Zn2NCl (Pna21): theory against experiment

### Band gap
| source | value | notes |
|---|---|---|
| r2SCAN | 2.62 eV | calculated |
| TASK | 3.45 eV | calculated |
| an optimally tuned hybrid with spin-orbit coupling | 4.13 eV | calculated |
| PBEsol | 2.09 eV | calculated |
| HSE06 | 3.54 eV | calculated |
| rev-vdW-DF2 | 2.16 eV | calculated |
| G0W0 with spin-orbit coupling | 4.12 eV | calculated |
| r2SCAN+rVV10 | 2.50 eV | calculated |
| PBE | 2.16 eV | calculated |
| PBE+D3 | 2.16 eV | calculated |
| experiment | 3.21 eV | - |